DFT results

LaAs (lanthanum arsenide) (space group P63/mmc), input structure: wurtzite (B4) | SevenNet-0 (machine-learned potential) | bulk modulus: 43 GPa [experiment: LaAs (Fm-3m): bulk modulus = 92 GPa]
TaNbRu5Rh (space group Pmm2) | PET-OMat-S (machine-learned potential) | bulk modulus: 251 GPa
Cd3HgZn2Te6 (space group Cm) | PET-OMAD-S (machine-learned potential) | bulk modulus: 43 GPa
Pt10GaAlP2 (space group Pmmm) | SevenNet-0 (machine-learned potential) | bulk modulus: 221 GPa
2H-WSe2 (space group P63/mmc) | LDA | bulk modulus: 55 GPa [experiment: bulk modulus = 72 GPa]
ordered Zr0.5Ti0.5Si (space group Pmmm) | MACE-MPA-0 (machine-learned potential) | bulk modulus: 116 GPa
Mn (space group Fm-3m) | AM05 | bulk modulus: 314 GPa [experiment: Mn (α, I-43m): bulk modulus = 120 GPa]
Pt (platinum) (space group Fm-3m) | PBEsol | bulk modulus: 284 GPa [experiment: bulk modulus = 278.3 GPa (298 K, isothermal)]
InAlSb2 (space group P-4m2) | PET-OMat-S (machine-learned potential) | bulk modulus: 43 GPa
ordered Hf0.5Zr0.5C (space group P4/mmm) | PET-MAD-S 1.6 (machine-learned potential) | bulk modulus: 208 GPa
rock-salt tantalum carbide | PBEsol | bulk modulus: 346 GPa [experiment: bulk modulus = 344 GPa (room-temperature experiment of Brown et al. 1966)]
GeSb2O6 (space group P-31m) | PBEsol | bulk modulus: 112 GPa